Calculated properties

Within N12, a (100) slab of MgRuGa (about 10 Å thick (on the ordered crystal's own axes), with Zn for the outermost Ga) is found to have a D(E) averaged from about 0.2 eV below to about 0.2 eV above E_F of 0.712 states/eV per atom. Within DFT (r2SCAN), RhPt8Al2 in C2/m is found to have a volume of 15 Å³/atom. A neutral Zr vacancy (8-fold site) in LaZr2NbO8 in C2 (24-atom cell) was studied in DFT (r2SCAN), where its computed width of the largest electronic gap close to E_F equals 3.169 eV and its computed E_LUMO − E_HOMO equals 3.169 eV. the (110) zinc metavanadate surface in Amm2 (3.7 Å film) was studied in hybrid DFT (HSE06), where its computed direct band gap equals 4.252 eV. Experiment gives bulk ZnV2O6 (C2/m) a smallest direct gap of 2.6 eV (powder, diffuse reflectance). the (101) BaZnSe2 surface in P42/m (12.8 Å film) was studied in hybrid DFT (HSE06), where its computed direct band gap equals 2.979 eV. Within BLYP, the (100) YPt2Si surface in Pnma (3.6 Å film) (remark: doubtful) is found to have a D(E) averaged from about 0.2 eV below to about 0.2 eV above E_F of 0.591 states/eV per atom. As incorporated on the Sn sublattice (next to 3 Ge and 1 Si) in Sn2Ge7Si7 in Pm (1 in 4) was studied in SevenNet-0 (machine-learned potential), where its substitution energy equals -0.2 eV. Within WC, Mg substituting for Ti (site 1 of 2) in Ti2Si2MoC5 in P3m1 (1 in 8) is found to have a D(E) averaged from about 0.4 eV below to about 0.4 eV above E_F of 0.273 states/eV per atom. the (11-20) NaYSSe surface in R3m (4.0 Å film) was studied in r2SCAN+D3(BJ)-ATM, where its surface energy σ equals 0.8 J/m². Within hybrid DFT (HSE06), a neutral As-on-Ga antisite (site 2 of 7) in Ga7P2As4Sb in Cm (42-atom cell) is found to have a computed width of the largest electronic gap close to E_F of 0.437 eV and a computed E_LUMO − E_HOMO of 0.437 eV. The (100) surface of Ir4Rh4Ni in I4/mmm (8.0 Å film) was studied in hybrid DFT (HSE06) (remark: doubtful: it includes the strain energy of another functional's geometry), where its surface energy σ equals 3.1 J/m². Within hybrid DFT (HSE06), Hf8Co4Sn3Sb in Cm is found to have a D(E) averaged from about 0.4 eV below to about 0.4 eV above E_F of 0.504 states/eV per atom. Au incorporated on the Zn sublattice (site 3 of 3) in ScZn3InO6 in R3m (1 in 9) was studied in DFT (LDA) (remark: doubtful: it includes the strain energy of another functional's geometry), where its substitution energy equals 4.6 eV. Neutral antisite Mg on the Ga sublattice (14-fold site) in MgRu4FeGa2 in P4/mmm (32-atom cell, from the pure elements) was studied in DFT (PBEsol) (remark: not the ground state), where its E_f equals 1.4 eV. the (100) C49 zirconium disilicide surface (5.5 Å film) was studied in SCAN+rVV10, where its work function φ equals 4.5 eV. When ZrSi2 (Cmcm) is measured, the work function is 4.1 eV. Zr incorporated on the Hf sublattice in Hf3VC4 in Pm-3m (1 in 12) was studied in DFT (LDA) (remark: doubtful: it includes the strain energy of another functional's geometry), where its substitution energy equals 0.3 eV. Pb2AlBiO6 in Fm-3m was studied in SevenNet-l3i5 (machine-learned potential), where its highest Γ-point phonon frequency of the simulation cell equals 684.6 cm-1. Au incorporated on the Mg sublattice in MgYAl4 in P-3m1 (1 in 6) was studied in DFT (r2SCAN), where its substitution energy equals -0.1 eV. Cs4Sn2BrCl3I4 in C2/m was studied in PET-OMAD-S+D3(BJ) (machine-learned potential), where its formation enthalpy equals -1.6 eV/atom. Within DFT (r2SCAN), the (10-10) Ta3W4Mo2 surface in P-3m1 (7.8 Å film) is found to have a mean NN distance of 2.617 Å, a slab thickness between the outermost nuclei of 6.465 Å and a smallest interatomic separation of 2.498 Å. the (110) Ru2CoCuAl2 surface in P4/mmm (8.2 Å film) was studied in DFT (r2SCAN), where its mean NN distance equals 2.483 Å, its slab thickness between the outermost nuclei equals 6.448 Å and its smallest interatomic separation equals 2.433 Å. Within DFT (PBEsol), Sc8Mg3ZnGa4 in Pm-3m is found to have a computed energy gap of 0.0 eV. Within DFT (r2SCAN), the (001) BaPtAl2 surface in Cmcm (7.3 Å film) is found to have a surface energy σ of 1.0 J/m². the (010) V5Cu surface in Cmmm (6.0 Å film) was studied in HISS, where its D(E) averaged from about 0.2 eV below to about 0.2 eV above E_F equals 1.113 states/eV per atom.